Crystal & Symmetry & System & measured & Functional & Remark & Result \\
\hline
orthorhombic ordered TiGa$_{0.5}$Al$_{0.5}$ & Cmmm & biaxially strained by +0.75% in the (100) plane & - & PET-OMat-S (machine-learned potential) & - & strain energy 1.063 meV/atom; average in-plane stress (tensile positive) 1.442 GPa \\
cubic Ni$_2$CuSn & F-43m & - & - & AM05 & doubtful: it includes the strain energy of another functional's geometry & ΔE$_f$ -0.07 eV atom⁻¹ \\
14H-SiC & P3m1 & (10-10) biaxial strain, ε$_∥$ = +3%, ε$_⊥$ = 0 & - & Vashishta (force field) & - & strain energy 28.15 meV/atom; average in-plane stress (tensile positive) 13.26 GPa \\
Ga7AlP3As5 & Cm & -3% uniaxial strain along [001] & - & DFT (PBE) & - & strain energy 7.534 meV/atom; applied uniaxial stress (σ > 0 for tension) -3.452 GPa \\
monoclinic Sn$_5$Sb & Cm & - & - & PET-OMAD-S (machine-learned potential) & without LO-TO splitting & top zone-centre optical mode 131 cm⁻¹ \\
orthorhombic BaSnO$_3$ & Cmmm & at the lattice parameters of PbSnO$_3$ & unstrained BaSnO3 (cubic perovskite, Pm-3m): smallest direct gap 3.1 eV (single crystal, optical transmission) & HSE06@PBE & - & calculated direct band gap 2.703 eV \\
monoclinic ScGa$_2$BN$_4$ & Pm & at the lattice parameters of ScAl$_2$BN$_4$ & - & BLYP & - & calculated energy gap 2.33 eV \\
trigonal Ga$_2$AlN$_3$ & P3m1 & P3m1 configuration, 17% heteroatomic pairs & - & WC & - & ΔE$_f$ -1.07 eV atom⁻¹ \\
trigonal MoZrC$_2$ & P3m1 & - & - & DFT (r2SCAN) & - & volume per atom 13.3 Å3/atom \\
orthorhombic HInO$_2$ & Pmn2$_1$ & - & a = 3.27, b = 4.56, c = 5.26 Å (diffraction, on the paper's own axes), density 6.25 g/cm³ (X-ray density) & DFT-LDA & - & cell length a 3.261 Å; unit-cell parameter b 4.497 Å; cell length c 5.239 Å; volumetric mass density 6.389 g/cm^3; ⟨d$_{NN}$⟩ 1.433 Å; shortest In nearest-neighbor distance 2.152 Å \\
rock salt TiC & Fm-3m & - & - & DFT (PBEsol) & without LO-TO splitting & top zone-centre optical mode 542 cm⁻¹ \\
monoclinic Mn$_2$PI & Cm & -1% [100] uniaxial strain & - & hybrid DFT (HSE06) & - & calculated energy gap 1.91 eV \\